Simulation summary

diamond-cubic Ge [Fd-3m] / GFN1-xTB (tight binding) / hardness (Vickers, empirical estimate): 5.024 GPa / longitudinal sound velocity vl (polycrystalline): 4.796 km s⁻¹ / vt (polycrystal): 2.593 km s⁻¹ / Debye temperature (elastic): 297.2 K; vs experiment: microindentation hardness = 7.8 GPa, longitudinal speed of sound = 5400 m/s (low frequency), transverse speed of sound = 3.2 km/s (cubic), Debye temperature = 375 K (single crystal, from elastic constants, measured elastic constants)
zinc-blende AlAs [F-43m] / MACE-MPA-0+D3(BJ) (machine-learned potential) / hardness (Vickers, empirical estimate): 5.324 GPa / longitudinal sound velocity vl (polycrystalline): 6.099 km s⁻¹ / vt (polycrystal): 3.080 km s⁻¹ / Debye temperature (elastic): 362.7 K; vs experiment: microindentation hardness = 5 GPa (sphalerite, 50 g load), longitudinal speed of sound = 5.7 km/s (approximate, derived from GaAs/AlAs superlattice line frequencies with elastic model, along growth axis, Raman folded acoustic phonons), Debye temperature = 417 K (sphalerite)
AsIn / revPBE / hardness (Vickers, empirical estimate): 3.810 GPa / longitudinal sound velocity vl (polycrystalline): 3.901 km s⁻¹ / vt (polycrystal): 2.195 km s⁻¹ / Debye temperature (elastic): 233.8 K; vs experiment: Knoop hardness = 3.84 GPa (sphalerite, 25 g load), longitudinal speed of sound = 4.2 km/s, transverse speed of sound = 2.35 km/s, Debye temperature = 249 K (bulk value)
cubic In₄PSb₃ [P-43m, cubic] / DFT (LDA) / hardness (Vickers, empirical estimate): 3.391 GPa / longitudinal sound velocity vl (polycrystalline): 3.770 km s⁻¹ / vt (polycrystal): 1.986 km s⁻¹ / Debye temperature (elastic): 210.0 K
diamond cubic Si [Fd-3m] / SevenNet-l3i5 (machine-learned potential) / hardness (Vickers, empirical estimate): 7.273 GPa / longitudinal sound velocity vl (polycrystalline): 8.284 km s⁻¹ / vt (polycrystal): 4.593 km s⁻¹ / Debye temperature (elastic): 557.2 K; vs experiment: Vickers hardness = 12 GPa, longitudinal speed of sound = 8.43 km/s (approximate), transverse speed of sound = 5.84 km/s, Debye temperature = 625 K (diamond, mean value)
diamond-cubic Sn / DFT-PBE / hardness (Vickers, empirical estimate): 3.197 GPa / longitudinal sound velocity vl (polycrystalline): 3.497 km s⁻¹ / vt (polycrystal): 2.000 km s⁻¹ / Debye temperature (elastic): 198.1 K; vs experiment: Debye temperature = 210 K (gray, calorimetric, low-temperature limit); Sn (I41/amd): longitudinal speed of sound = 3.3 km/s (isotropic), transverse speed of sound = 1.61 km/s; Sn (bct, I41/amd): Vickers hardness = 5 kgf/mm² (annealed)
InSb / DFT-PBE / hardness (Vickers, empirical estimate): 2.882 GPa / longitudinal sound velocity vl (polycrystalline): 3.399 km s⁻¹ / vt (polycrystal): 1.884 km s⁻¹ / Debye temperature (elastic): 188.3 K; vs experiment: Knoop hardness = 2.2 GPa, longitudinal speed of sound = 3.8 km/s, transverse speed of sound = 1.91 km/s (293 K), Debye temperature = 203 K
zinc-blende GaAs [F-43m] / PET-OMAD-S (machine-learned potential) / hardness (Vickers, empirical estimate): 5.676 GPa / longitudinal sound velocity vl (polycrystalline): 4.639 km s⁻¹ / vt (polycrystal): 2.667 km s⁻¹ / Debye temperature (elastic): 311.3 K; vs experiment: microindentation hardness = 721 kgf/mm², longitudinal speed of sound = 5.24 km/s, transverse speed of sound = 3.35 km/s (300 K), Debye temperature = 360 K (zinc blende, calorimetric)